Calculated properties

Within PET-OMat-S (machine-learned potential), Fe2CTe (Pmc21) (remark: without LO-TO splitting) is found to have a top zone-centre optical mode of 585 cm⁻¹.
TiMoS4 (P-6m2) was studied in GFN1-xTB (tight binding) (remark: doubtful: it relaxed to a cell whose proportions differ from the given one's by over 8%; without LO-TO splitting), where its top zone-centre optical mode equals 394 cm⁻¹.
Ga3PAs2 (#156) ((0001) in-plane biaxial strain of +1.5%, no out-of-plane cell relaxation) was studied in GFN1-xTB (tight binding) (remark: without LO-TO splitting), where its top zone-centre optical mode equals 303 cm⁻¹.
GeSi5 (#119) was studied in GFN1-xTB (tight binding) (remark: without LO-TO splitting), where its top zone-centre optical mode equals 440 cm⁻¹.
intermetallic FeNi (#221) was studied in PBEsol (remark: without LO-TO splitting), where its top zone-centre optical mode equals 215 cm⁻¹.
Within MACE-MPA-0 (machine-learned potential), hafnium titanium carbide (Hf3TiC4) (#65) (remark: without LO-TO splitting) is found to have a top zone-centre optical mode of 729 cm⁻¹.
Within PET-OMAD-S (machine-learned potential), zinc blende GaN (#216) (remark: without LO-TO splitting) is found to have a top zone-centre optical mode of 530 cm⁻¹. Measurements on GaN (F-43m) find a highest zone-centre phonon of 552 cm⁻¹.
Within SevenNet-l3i5 (machine-learned potential), HfVO4 (I41md) (remark: without LO-TO splitting) is found to have a top zone-centre optical mode of 797 cm⁻¹.
Within MACE-MPA-0 (machine-learned potential), HfCo6Ge4Si2 (P-6m2) (remark: without LO-TO splitting) is found to have a top zone-centre optical mode of 385 cm⁻¹.
Within Tersoff (force field), Ge (Ia-3) (at 3 GPa) (remark: without LO-TO splitting) is found to have a top zone-centre optical mode of 310 cm⁻¹. As measured, Ge (diamond, Fd-3m) at ambient pressure has a highest zone-centre phonon of 300.7 cm⁻¹ (single crystal, 298 K, Raman scattering).
NiB (P63/mmc) (+3% biaxial strain in the (0001) plane) was studied in PBEsol (remark: without LO-TO splitting), where its top zone-centre optical mode equals 1178 cm⁻¹.
Within PBE, rutile TiO2 (#136) (remark: without LO-TO splitting) is found to have a top zone-centre optical mode of 770 cm⁻¹. In experiments on it, the highest zone-centre phonon is 826 cm⁻¹ (rutile, Raman-active B2g mode).
Within MACE-MPA-0 (machine-learned potential), hcp Sc (P63/mmc) (at 1.5 GPa) (remark: without LO-TO splitting) is found to have a top zone-centre optical mode of 232 cm⁻¹. When Sc (P63/mmc) at ambient pressure is measured, the highest zone-centre phonon is 230.5 cm⁻¹ (inelastic neutron scattering).
A sheet of WS2 was studied in PBE (remark: without LO-TO splitting), where its top zone-centre optical mode equals 422 cm⁻¹.
Within MACE-MPA-0+D3(BJ) (machine-learned potential), yttrium indium aluminum nitride (YIn2AlN4) (#139) (P = 4 GPa) (remark: without LO-TO splitting) is found to have a top zone-centre optical mode of 544 cm⁻¹.
Within SevenNet-0 (machine-learned potential), tungsten molybdenum nitride (WMo7N8) (#10) (remark: without LO-TO splitting) is found to have a top zone-centre optical mode of 670 cm⁻¹.